{"formula": "hexagonal Ni₃Zr₂Si (10-10)", "sg": "P6₃/mmc", "xc": "r²SCAN", "r2SCAN molecular adsorption energy of H₂O [eV]": -1.15}
{"formula": "tetragonal Ti₂Si", "sg": "I4/mcm", "xc": "RPBE", "adsorption energy of atomic hydrogen at the GGA-RPBE level [eV]": -0.952}
{"formula": "Tb3Dy2S6", "sg": "C2/m", "xc": "r²SCAN", "ρ [g cm⁻³]": 6.57, "signed distance to the hull of all other phases (positive above) [meV per atom]": 2, "density of states at the Fermi level [per eV per atom]": 0.35}
{"formula": "2H-SiC", "sg": "P6₃mc", "case": "vanadium incorporated on the silicon sublattice", "xc": "r²SCAN, against HSE06's band edges", "donor ionisation energy (EC − ED) [eV]": 1.76, "V defect level depth (deepest level) [eV]": 1.40, "acceptor energy level EA measured from the top of the valence band [eV]": 2.10}
{"formula": "TiV2C2", "sg": "Immm", "case": "dilute N solute", "xc": "GGA-PBEsol", "heat of solution of nitrogen on the carbon sublattice [eV]": -3.18, "heat of solution of nitrogen on the carbon sublattice at the solubility limit [eV]": 0.32, "misfit volume of substitutional nitrogen on the carbon sublattice [Å3]": -1.7}
{"formula": "tetragonal In₃MgSr", "sg": "I-4m2", "xc": "r²SCAN+rVV10", "shear modulus [GPa]": 30, "tensile modulus [GPa]": 73}
{"formula": "hcp Zn (0001)", "measured": "surface energy 0.575 J/m² (hcp, single crystal, (0001) face, cleavage)", "xc": "r²SCAN+rVV10", "surface energy [J/m²]": 0.59}
{"formula": "monoclinic Ga₈Cd₁₆Ag₇KS₃₂", "sg": "Cm", "case": "nonmagnetic calculation", "xc": "r²SCANh", "calculated band-gap energy [eV]": 2.28}
{"formula": "monoclinic TaAlCaO₅", "sg": "C2/c", "measured": "TaAlCaO5 (P21/c): volume 12.47 Å³/atom (170 K, diffraction)", "xc": "r²SCAN", "mean atomic volume [Å³/atom]": 12.6}
{"formula": "Ag2InGaS4", "sg": "I-42m", "xc": "HSE", "calculated smallest direct band-gap energy Eg,dir [eV]": 1.53, "calculated E_gap with SO coupling [eV]": 1.51}
{"formula": "orthorhombic SnPtLa₃ (101)", "sg": "Pnma", "xc": "r²SCAN+rVV10", "E_vac − EF [eV]": 2.62}
{"formula": "orthorhombic GaLa₃O₆ (221)", "sg": "Cmc2₁", "xc": "r²SCAN", "surface energy [J/m²]": 0.97}
{"formula": "tetragonal CuNi₄La₂Ge₃ (112)", "sg": "P-4m2", "case": "nonmagnetic calculation", "xc": "r²SCAN", "E_vac − EF [eV]": 3.62}
{"formula": "orthorhombic PdHf₃C", "sg": "Cmcm", "xc": "r²SCAN", "net magnetic moment μ [μB per atom]": 0.00}
{"formula": "monoclinic ZnCu₂SiS₄ (010)", "sg": "Pc", "xc": "band alignment (HSE06, as a correction to r²SCAN+rVV10)", "HER driving force of conduction-band electrons at pH 7 from HSE06 [eV]": 1.06, "HSE06 driving force for water oxidation at pH 7 [eV]": 0.83, "min(HER margin, OER margin) at pH = 7 (HSE06, most stable surface) [eV]": 0.83}
{"formula": "cubic BeFe₂V", "sg": "Fm-3m", "xc": "r²SCAN", "ρ [g cm⁻³]": 6.99, "signed distance to the hull of all other phases (positive above) [meV per atom]": 131, "atomization energy per atom [eV/atom]": 4.49, "density of states at the Fermi level [per eV per atom]": 0.71}